First-principles data

| Compound | Symmetry | System | Functional | Calculated energy band gap [eV] | experiment |
|---|---|---|---|---|---|
| rhombohedral ordered Sc0.6In0.2Al0.2N | R3m | - | HSEsol | 1.91 | - |
| monoclinic ordered Cs2Cd0.5Zn0.5Si | C2/m | - | HSE06 | 0.85 | - |
| orthorhombic ordered In0.125Al0.875As | Pmm2 | - | B1WC | 2.11 | - |
| Cs2S5 | C2/m | - | HSE06 | 2.19 | - |
| hexagonal Bi2CuAgO4 | P-6m2 | in the unit cell of Y2CuAgO4 | WC | 0.25 | - |
| trigonal CaRhO6Br | P312 | -2.4% (0001) biaxial strain | HSE06 | 2.73 | - |
| Rh7Sn3 | C2/m | - | r2SCAN | 0.00 | - |
| tetragonal VSiSe | P4/nmm | in the unit cell of NbSiSe | rev-vdW-DF2 | 0.00 | - |
| monoclinic TiWNiAl5 | P2 | - | BEEF-vdW | 0.00 | - |
| monoclinic Hf2SnSSe5 | Cm | - | LDA | 0.00 | - |
| beta-silver gallium oxide | - | - | vdW-DF | 0.47 | band gap = 2.19 eV (powder) |
| trigonal Ta3W2CN4 | P3m1 | - | HSE06 | 0.00 | - |
| trigonal Cd5ZnSSe5 | P3m1 | - | evGW@r²SCAN | 1.77 | - |
| monoclinic hafnium triselenide (HfSe3) | P21/m | -0.75% strain applied along the [010] axis | mBEEF | 0.65 | unstrained HfSe3 (ZrSe3 type, P21/m): optical gap = 1.02 eV (diffuse reflectance spectroscopy) |
| Cs2Eu2AsSb | P4mm | - | r2SCAN | 0.26 | - |
| monoclinic ordered ZnInAsSe0.5S0.5 | Pm | +3.38% shear, axes [100] and [010] | PBE0 | 1.50 | - |
| tetragonal BeCu2SnS4 | I-42m | - | B3LYP | 1.47 | - |
| NiPtF6 | R-3 | - | HISS | 5.26 | - |
| rhombohedral PtN2O2 | R-3m | - | HSE06+D3(BJ) | 3.29 | - |
| TaW3Se8 | P-6m2 | +2% uniaxial strain along [11-20], other dimensions held | rev-vdW-DF2 | 0.00 | - |
| Ni3Co | P63/mmc | +2.4% biaxial strain in the (0001) plane | HSE06 | 0.00 | - |
| orthorhombic ZrSnTe10 | Amm2 | - | rev-vdW-DF2 | 0.00 | - |
| rhombohedral ordered Mg0.8Cd0.2S0.6Se0.4 | R3m | - | r2SCAN | 1.73 | - |
| high-temperature hexagonal barium aluminate | - | +2.4% (0001) biaxial strain, out-of-plane dimension fixed | HSE06 | 5.38 | unstrained BaAl2O4 (P63): band gap = 5.8 eV (approximate) |